Computed values

1. TiNb3Hg [I4mm]: anisotropic Eliashberg theory in PBEsol anisotropic Eliashberg Tc 6.8 K
2. Cu15Li15Mg6Sb4 [#166]: GGA-PBEsol cell volume per atom 15.6 A^3/atom
3. zinc-blende cuprous chloride: r2SCAN+rVV10 electron density-of-states effective mass 0.28 m_e, minimum directional electron effective mass 0.29 m_e, electron effective mass in the heaviest direction 0.29 m_e, vertical energy gap from the conduction band edge to the next band up 5.00 eV, hole DOS mass 4.41 m_e, lowest hole effective mass in any crystal direction 1.67 m_e [measured: electron mass = 0.42 m_e (zinc blende), hole mass = 2 m_e (from emission band temperature shift, exciton-electron collision emission)]
4. CaMg5Sb4 [#119]: r2SCAN+rVV10 wavenumber of the softest optical phonon -50 cm⁻¹, highest phonon frequency at Γ with the non-analytical term correction 296 cm⁻¹
5. CaCdSn2O6 [R3]: r²SCAN electron effective mass 0.29 m_e
6. Hg(SeCN)2 [P21/c]: HSE calculated smallest direct gap 3.32 eV
7. anhydrous sodium sulfate-V: r²SCAN cell volume per atom 12.5 A^3/atom [measured: volume = 12.67 Å³/atom (diffraction)]
8. GeRuU [#62]: r²SCAN magnetization M 0.00 Bohr magnetons per atom
9. ordered Mg0.4Zn0.6Pd [#123]: r²SCAN magnetization M 0.00 Bohr magnetons per atom
10. LiTlHPO3 [C2]: HSE06 with spin-orbit coupling HSE06 band gap including spin-orbit coupling 4.79 eV, HSE06 spin-splitting energy ΔE at the VBM 1 meV, HSE06 spin splitting at the conduction band minimum 269 meV, valley splitting at the valence band maximum (HSE06) 1 meV, HSE06 lowest direct band gap minus fundamental band gap, both including spin–orbit coupling 0.15 eV
11. ordered NaMg0.5Cd0.5P [#72]: r2SCAN+rVV10 with independent particles and r2SCAN+rVV10's gap, where absorption reaches 1 per μm optical absorption edge taken at α = 1 μm⁻¹ 1.59 eV
12. HfS3Se3Ti2 [#146]: r2SCAN+D4 magnetization M 0.00 Bohr magnetons per atom
13. CaScSi3Y3 [#162]: r²SCAN transport spin polarization (negative if minority spins dominate) 0.0 %, minimum plasma frequency over all directions 0.97 eV, plasma frequency maximized over polarization directions 1.13 eV, resistivity–MFP product 75.0 10⁻¹⁶ Ω m², resistivity–mean free path product along the most favorable axis 70.2 10⁻¹⁶ Ω m², (ρλ)_max (worst axis) 87.0 10⁻¹⁶ Ω m²
14. S6Ti2Zr [#162]: HSE calculated energy gap 1.15 eV
15. C3CoThY3 [#44]: PBEsol, quasi-harmonic to first order mean linear thermal expansivity at 300 K calculated with the PBEsol functional 6.3 ppm/K, PBEsol mean coefficient of linear thermal expansion (CLTE) between 300 and 1000 K 7.1 ppm/K, average Grüneisen parameter at 300 K (PBEsol) 1.07
16. BaFInTe [#129]: r2SCAN+rVV10 mass density 5.73 g/cm^3, cohesive energy 4.17 eV per atom
17. IIn2LiTe3 [#8]: r2SCAN+rVV10 (remark: without LO-TO splitting) highest Γ-point phonon frequency 330 cm⁻¹
18. CN4Si2 [#41]: r2SCAN+D4 electron effective mass 1.05 m_e
19. GaZr3 [#221]: r²SCAN ΔEf -0.35 eV per atom
20. Na4Sb(PO4)3 [R32]: r2SCAN+rVV10 mass density 3.24 g/cm^3, energy relative to competing phases 59 meV per atom, cohesive energy 4.86 eV per atom
21. CaPaPt2P2 [P-3m1]: GGA-PBEsol cell volume per atom 19.1 A^3/atom
22. Bi2O6Te [#64]: r2SCAN+D4 lowest zone-centre optical mode frequency -116 cm⁻¹, highest phonon frequency at Γ with the non-analytical term correction 823 cm⁻¹
23. calcium metaborate [#5]: HSE calculated energy gap 7.12 eV
24. AgLi6Si2 [#164]: r²SCAN mass density 2.56 g/cm^3, cohesive energy 2.57 eV per atom, D(EF) 0.244 per eV per atom
25. NaAgS [P4/nmm]: an optimally tuned hybrid (PBE-based) optimally tuned αSR 26.5 %, position variance ⟨r²⟩ − ⟨r⟩² of the tuning Wannier function 2.30 Å²
26. Ca2Te4Th [#65]: r²SCAN cell volume per atom 37.3 A^3/atom
27. Mg2TiO4 [R3m]: r2SCAN, of the electrons alone, at long wavelengths index of refraction 1.921, double refraction 0.077 [measured: Mg2TiO4 (cubic, Fd-3m): refractive index = 1.959 (at 589 nm)]
28. indium triiodide [#148]: r2SCAN+rVV10 mass density 5.28 g/cm^3, energy relative to competing phases -131 meV per atom, cohesive energy 2.37 eV per atom [measured: InI3 (P21/c): cohesive energy = 2.06 eV per atom (heats of formation); InI3 (monoclinic, P21/c): density = 4.69 g/cm³ (298 K)]
29. antiperovskite CCdNi3 [#221]: r²SCAN magnetization M 0.00 Bohr magnetons per atom
30. ordered In0.5Ga0.5S [#160], start: r²SCAN: derived from G0W0@r2SCAN distance of the one-shot GW band gap from 2.3 eV 0.02 eV
31. N3Nd4S [#221]: r2SCAN+rVV10 (remark: 4f moments left out) magnetization M 0.00 Bohr magnetons per atom
32. B2 HoMg: r²SCAN mass density 5.84 g/cm^3, D(EF) 1.24 per eV per atom